DFT results

Rb2BaU2S7 (I4/mmm, #139) | r²SCAN+rVV10 | volume per atom: 30.0 Å^3/atom
Ag2MgNiF6 (Fm-3m) | r²SCAN+U shifted to the HSE06 gap | refractive index in the long-wavelength limit: 1.62 | ion-clamped dielectric constant: 2.62 | real refractive index (589 nm): 1.64 | V_d: 51 | direct absorption onset at α = 1 μm⁻¹: 4.60 eV | calculated absorption onset relative to the band gap: 0.92 eV
BaCrRuP2 (I-4m2, #119) | r²SCAN + SOC | magnetocrystalline anisotropy K: 0.77 MJ/m³ | E_MCA: 0.48 meV per magnetic atom
ScCu4ZnGa2 (R-3m, #166) | r2SCAN | width of the hyperbolic region: 0.00 eV | avg. Im ε_inter for λ from 800 to 2500 nm: 26
MgNi2RuC (P4/mmm) | r2SCAN | reflectivity at 450 nm: 45 % | reflectivity at 550 nm: 58 % | reflectivity at 633 nm: 60 % | reflectivity at 650 nm: 61 %
Zr2MnOs3 (R-3m, #166) | r2SCAN | Zr 4d projected DOS at the Fermi level (states/eV per Zr atom): 0.62 | Mn 3d projected DOS at the Fermi level (states/eV per Mn atom): 0.34 | Os 5d projected DOS at the Fermi level (states/eV per Os atom): 0.68
Ca2MgAu9Zn2 (C222, #21) | r2SCAN | Ca 3d projected DOS at the Fermi level (states/eV per Ca atom): 0.28 | Au 5d projected DOS at the Fermi level (states/eV per Au atom): 0.047 | Zn 3d projected DOS at the Fermi level (states/eV per Zn atom): 0.005
Pt15AgZn4 (P4/mmm) | r2SCAN | volume per atom: 14.9 Å^3/atom
CaMgZn (Pnma, #62) | r2SCAN | ε′(633 nm): -18 | imaginary part of the dielectric function at 633 nm: 9.8
Rb3AmO4 (P2/c, #13) | r2SCAN | magnitude of m_s(Am) with SOC: 3.73 μB | magnitude of m_s(O) with SOC: 0.13 μB | total spin moment M_spin with spin–orbit coupling (SOC): 3.85 μB per formula unit
Ba2InAlTe5 (Cmc2_1, #36) | r²SCAN+rVV10 | heat of formation: -1.22 eV per atom
MoCr2Ga (Ama2) | r2SCAN | relative change in magnetic moment per unit volumetric strain, (dM/M)/(dV/V): 3.16 | inverse volume compressibility: 130 GPa
CsPrHgSe3 (Cmcm, #63) | r²SCAN+rVV10 | volume per atom: 32.5 Å^3/atom; vs observed: volume 31.99 Å³/atom (153 K, diffraction)
CsRb2GaBi2 (Ibam) | r²SCAN+rVV10 | energy above hull (E_hull): 44 meV per atom | cohesive energy (E_coh): 2.20 eV per atom | calculated density: 4.93 g/cc | formation energy per atom including spin-orbit coupling: -0.433 eV per atom
C16H36Ag2N4O5 (C2, #5) | r²SCAN+rVV10 | mean Bader basin volume V_Bader of Ag: 22.8 Å³ | mean Bader basin volume V_Bader of C: 7.8 Å³ | mean Bader basin volume V_Bader of O: 17.2 Å³ | mean Bader basin volume V_Bader of N: 12.9 Å³ | mean Bader basin volume V_Bader of H: 5.9 Å³
Cr2CoRu (Immm) | r2SCAN | net magnetization: 0.00 μB per atom